Crystal & Symmetry & Case & measured & Theory & Remark & Result \\
\hline
FeZrScGe2 & C2/m, monoclinic & - & - & PBEsol & - & E_form -0.76 eV/atom \\
Zn4SSe3 & Pmm2, orthorhombic & - & - & r²SCAN & - & cell volume per atom 21.9 Å³ per atom \\
CSi7 & P-4m2 & - & - & PBEsol & - & cell volume per atom 17.3 Å³ per atom \\
NiAu9Ta2 & P4/mmm, tetragonal & - & - & PBEsol & - & lowest zone-centre optic mode frequency (negative when imaginary) -31.96 cm-1 \\
Zn2NF & Fd-3m & - & - & r²SCAN & - & cell volume per atom 11.0 Å³ per atom \\
C2H2N6O4 & P21/c, monoclinic & at p = 4.5 GPa & C2H2N6O4 (P21/c) at ambient pressure: volume = 11.47 Å³/atom (293 K, diffraction) & BEEF-vdW & - & cell volume per atom 10.0 Å³ per atom \\
PtCo2SiO4 & Fmm2, orthorhombic & - & - & PET-OMat-S (machine-learned potential) & - & arithmetic mean of the Voigt and Reuss shear moduli 24.80 GPa; polycrystalline Young's modulus (Hill) 69.44 GPa; VRH Poisson's ratio 0.400; vL (polycrystal) 4.704 km s⁻¹; polycrystalline shear wave velocity 1.920 km s⁻¹; θD^el 278.9 K \\
ErTl3 & Pm-3m & - & volume = 25.32 Å³/atom (diffraction) & SevenNet-l3i5 (machine-learned potential) & not the ground state & cell volume per atom 27.0 Å³ per atom \\
Sn3Co12Cr & P4/mmm, tetragonal & - & - & SevenNet-l3i5 (machine-learned potential) & - & arithmetic mean of the Voigt and Reuss shear moduli 54.95 GPa; polycrystalline Young's modulus (Hill) 147.4 GPa; elastic stiffness constant C11 188.5 GPa; elastic stiffness constant C12 132.2 GPa; elastic stiffness constant C13 135.9 GPa; elastic stiffness constant C33 214.4 GPa \\
Ra2Sr2SiGe & P-4m2 & on the lattice of Ba2Sr2SiGe & - & PBEsol & - & elastic stiffness constant C44 7.37 GPa; VRH Poisson's ratio 0.317; vL (polycrystal) 2.833 km s⁻¹; polycrystalline shear wave velocity 1.467 km s⁻¹; θD^el 144.6 K \\
FeRh4 & R-3m, rhombohedral & - & - & rMS-RPBEl & - & computed band gap Eg 0.00 eV \\
tantalum disilicide (TaSi2) & C2/m, monoclinic & uniaxial [001] strain of -3% & - & LDA & - & density of states within about 0.2 eV of the Fermi energy 0.566 states/eV per atom \\
Mg4SeSTe2 & Aem2, orthorhombic & - & - & optPBE-vdW & - & polycrystalline shear wave velocity 2.171 km s⁻¹; θD^el 235.2 K \\
Zn2SbMn3O8 & R-3m, rhombohedral & - & - & PET-OMat-S (machine-learned potential) & not the ground state & cell volume per atom 12.2 Å³ per atom \\
Sc3S2 & R-3m, rhombohedral & -1.5% equibiaxial strain in (10-10) & - & PBEsol & - & computed band gap Eg 0.00 eV \\
C6H8Br2N2Ni & P2/c, monoclinic & - & - & SOGGA & doubtful & average high-frequency dielectric constant 3.429; long-wavelength index of refraction (isotropic average) 1.852 \\
silver orthomolybdate (Ag2MoO4) & Fd-3m, cubic & - & optical gap = 3.38 eV (the highest of five samples, the lowest being 3.30 eV, at an unstated temperature, by diffuse reflectance, on a powder) & r²SCAN & - & computed band gap Eg 2.37 eV \\
NiCoZr & Cmcm, orthorhombic & - & - & HISS & - & density of states within about 0.2 eV of the Fermi energy 0.446 states/eV per atom; arithmetic mean of the Voigt and Reuss shear moduli 62.65 GPa; polycrystalline Young's modulus (Hill) 169.0 GPa; VRH Poisson's ratio 0.348; vL (polycrystal) 5.657 km s⁻¹; polycrystalline shear wave velocity 2.728 km s⁻¹ \\
MoTa5 & P-3m1, trigonal & - & - & LDA & - & density of states within about 0.2 eV of the Fermi energy 1.147 states/eV per atom \\
Ga2RhHf6 & P-62m, hexagonal & lattice parameters set to Hf6RhSn2 values & - & vdW-DF-C09 & - & density of states within about 0.2 eV of the Fermi energy 1.124 states/eV per atom \\
In2CuNi2 & P-3m1, trigonal & +1.5% equibiaxial strain in (0001) & - & r²SCAN & - & cell volume per atom 16.1 Å³ per atom \\
BeGa2Te4 & I-4 & - & - & PBEsol & - & computed lowest direct bandgap 1.020 eV \\
Ca5BaO6 & C2/m, monoclinic & +3% equibiaxial strain in (001) & - & rigid-ion Morse (force field) & - & energy difference ΔE with respect to the unstrained lattice 11.73 meV per atom; half-trace of the in-plane stress tensor (compression negative) 4.123 GPa \\
Be2STe & I-42d, tetragonal & - & - & MACE-MPA-0 (machine-learned potential) & without LO-TO splitting & maximum zone-center phonon frequency (no LO-TO splitting) 507 cm-1 \\